Simulation summary

compound & symmetry & case & theory & remark & cell volume per atom [Å³/atom] & experimental value \\
\hline
HfO8P2Sr & P-3m1, No. 164 & - & TM & - & 14 & - \\
AlBN2 & R3m, No. 160 & pressure: 3 GPa & LDA & - & 8 & - \\
HgP2Sr2 & I4/mmm, No. 139 & - & PBEsol+D3 & - & 30 & - \\
Sc2SeTe2 & Cc, No. 9 & - & GGA-PBEsol & - & 27 & - \\
AuBiTe2 & R-3m, No. 166 & - & r²SCAN & - & 39 & - \\
PtNiCuAl3 & P3m1 & -2.4% uniaxial strain along [1-100] & EAM (force field) & - & 14 & - \\
AlNbO4 & Cmmm, No. 65 & under uniaxial strain of -1.5% in the [100] direction & HSE06 & - & 10 & - \\
WRu5 & P-62m & - & TM & - & 14 & - \\
RuTi2Zn & P4/mmm, No. 123 & - & vdW-DF3-opt1 & - & 15 & - \\
Zr3TaC2N2 & R-3m & -3% biaxial strain in the (0001) plane & HSE06 & - & 11 & - \\
cubic TiS2 & Fd-3m & - & PET-OMAD-S (machine-learned potential) & - & 18 & TiS2 (C2/m): volume 39.12 Å³/atom (diffraction) \\
F5K2Sc & P4/mmm, No. 123 & - & GGA-PBEsol & - & 19 & - \\
Ba2PbSrTe4 & P2/m, No. 10 & - & GGA-PBEsol & - & 38 & - \\
Bi2Ni & C2/m, No. 12 & - & GGA-PBEsol & - & 23 & - \\
Lu2SbTe & P4/mmm & - & OFR2 & - & 27 & - \\
Hf2NTl & P63/mmc, No. 194 & - & GGA-PBEsol & - & 17 & - \\
CdMgO2 & R-3m, No. 166 & - & PET-OMat-S (machine-learned potential) & - & 12 & - \\
Al6Ga3HfZr2 & Fmmm, No. 69 & - & MS-PBEl & doubtful: the cell isn't fully relaxed & 17 & - \\
chalcopyrite AgAlSe2 & - & - & rMS-RPBEl & - & 25 & volume 23.83 Å³/atom (diffraction) \\
NbTa & Fd-3m, No. 227 & - & AM05 & - & 18 & - \\
Ga3AlPN3 & Pm & -1.6% uniaxial strain along [100] & SevenNet-0 (machine-learned potential) & - & 13 & - \\
Cd2SSe & R3m, No. 160 & +1.5% (0001) biaxial strain & Stillinger-Weber (force field) & - & 27 & - \\
Mo3W5 & C2, No. 5 & - & GGA-PBEsol & - & 16 & - \\
AgCu & P4/nmm, No. 129 & - & r²SCAN & - & 14 & - \\